First-principles data

Task: estimate the DFT-r2SCAN result for ScRh5P in P4/mmm.
Answer: cell volume per atom 14 Å^3/atom

Q: What does DFT-r2SCAN give for RaBaSn2O6 in No. 187?
A: The cell volume per atom is 15 Å^3/atom.

Q: What does DFT-r2SCAN give for NH4Na2I3 in No. 44?
A: The cell volume per atom is 24 Å^3/atom.

Q: What does rev-vdW-DF2 give for wurtzite InP in P63mc?
A: The cell volume per atom is 26 Å^3/atom.
Measurements on InP (F-43m) find a volume of 25.27 Å³/atom (diffraction).

Q: What does r2SCAN+rVV10 give for CeNBr in No. 129?
A: The cell volume per atom is 21 Å^3/atom.

Q: What does DFT-HSE06 give for Cs2CuScCl6 in No. 139 (no spin)?
A: The cell volume per atom is 28 Å^3/atom.

Q: What does DFT-r2SCAN give for CsCl-type ZrRh?
A: The cell volume per atom is 18 Å^3/atom.
In experiments on it, the volume is 17.89 Å³/atom (diffraction).

Task: estimate the r2SCAN+rVV10 result for Na3AgBr4 in No. 221.
Answer: cell volume per atom 25 Å^3/atom

Task: estimate the DFT-r2SCAN result for NaPdH in No. 123.
Answer: cell volume per atom 14 Å^3/atom

Q: What does DFT-HSE06 give for SrGa2SnO6 in R-3?
A: The cell volume per atom is 14 Å^3/atom.

Task: estimate the DFT-r2SCAN result for MgZnNF in No. 123.
Answer: cell volume per atom 11 Å^3/atom

Task: estimate the r2SCAN+rVV10 result for Cs2NaNbS4 in No. 121.
Answer: cell volume per atom 31 Å^3/atom

Q: What does DFT-r2SCAN give for Tl2Te2Br in No. 139?
A: The cell volume per atom is 35 Å^3/atom.

Q: What does r2SCAN+rVV10 give for Ge3TeI2Br2 in No. 5?
A: The cell volume per atom is 32 Å^3/atom.

Q: What does r2SCAN+rVV10 give for K3Cu4Se4 in No. 187?
A: The cell volume per atom is 26 Å^3/atom.

Q: What does DFT-r2SCAN give for CaOs4Sb12 skutterudite?
A: The cell volume per atom is 24 Å^3/atom.

Q: What does DFT-r2SCAN give for Ca4LaN3 in No. 166?
A: The cell volume per atom is 23 Å^3/atom.

Task: estimate the DFT-r2SCAN result for Mg3AsH in No. 221.
Answer: cell volume per atom 17 Å^3/atom

Q: What does DFT-r2SCAN give for Th4MoReC4 in No. 8?
A: The cell volume per atom is 19 Å^3/atom.

Q: What does DFT-r2SCAN give for ZrTa4H5 in No. 66?
A: The cell volume per atom is 11 Å^3/atom.

Task: estimate the r2SCAN+rVV10 result for SrCa2I6 in No. 149.
Answer: cell volume per atom 42 Å^3/atom

Task: estimate the DFT-r2SCAN result for Ni3ZnGaGe in No. 187.
Answer: cell volume per atom 14 Å^3/atom

Task: estimate the r2SCAN+rVV10 result for K4CaBi2 in No. 166.
Answer: cell volume per atom 40 Å^3/atom

Q: What does DFT-HSE06 give for BiAlTeO6 in No. 33?
A: The cell volume per atom is 12 Å^3/atom.

Task: estimate the r2SCAN+rVV10 result for LiSnCl3 in No. 161.
Answer: cell volume per atom 24 Å^3/atom

Task: estimate the HSE06+D3 result for PbHgSeS in P3m1.
Answer: cell volume per atom 27 Å^3/atom

Task: estimate the DFT-r2SCAN result for Rb3VO4 in No. 121.
Answer: cell volume per atom 21 Å^3/atom

Q: What does r2SCAN+rVV10 give for Mg2MnCrTe4 in No. 5?
A: The cell volume per atom is 32 Å^3/atom.

Task: estimate the DFT-r2SCAN result for PdTl in Pm-3m.
Answer: cell volume per atom 19 Å^3/atom

Q: What does DFT-r2SCAN give for LiCa2Si2 in No. 127?
A: The cell volume per atom is 24 Å^3/atom.

Task: estimate the DFT-r2SCAN result for Sc2AsSe in No. 194.
Answer: cell volume per atom 21 Å^3/atom

Task: estimate the r2SCAN+rVV10 result for CaZrNi2Bi2 in No. 122.
Answer: cell volume per atom 21 Å^3/atom